GaInN2 (Cm) by r2SCAN -> calculated band gap Eg 0.6 eV [experiment: In0.5Ga0.5N (alloy, wurtzite, P63mc): band gap = 1.75 eV (film, 295 K, optical absorption)]
GaAlNP (Pm, #6) by r2SCAN+D3(BJ) -> calculated band gap Eg 0.0 eV
Rb2ScAgBr6 (P4/mmm, #123), P4/mmm order with 67% unlike pairs by LDA -> calculated band gap Eg 1.8 eV
ordered Mo0.5W0.5Te2 (C2/m, #12) by PBE0 -> calculated band gap Eg 1.8 eV
Li6Hf2Se7 (C2/c, #15) by HSE06@PBE -> calculated band gap Eg 2.5 eV
CsGaS2-mC16 (C2/c), -2.4% biaxial strain in the (001) plane by LDA -> calculated band gap Eg 2.8 eV
cubic perovskite barium titanium oxide, +3% biaxial strain in the (001) plane by PBEsol+U -> calculated band gap Eg 1.9 eV [experiment: unstrained BaTiO3 (Pm-3m): band gap = 3.41 eV (thermal gap from high-temperature equilibrium conductivity (above 600 C), conductivity minimum vs PO2)]
Cd3SeTe2 (C222), -3% biaxial strain in the (100) plane by r2SCAN -> calculated band gap Eg 0.5 eV
Al4AsPSb2 (Pm, #6) by PBE -> calculated band gap Eg 0.7 eV
ordered Ge2.5Si0.5N4 (R-3m, #166), -1.2% uniaxial strain along [1-100] by rSCAN -> calculated band gap Eg 2.6 eV
HgMnSSe (R3m, #160), on the lattice of CdMnSSe by AM05 -> calculated band gap Eg 0.0 eV
CsGeI2Br (Fmmm) by HSE06@PBE -> calculated band gap Eg 2.0 eV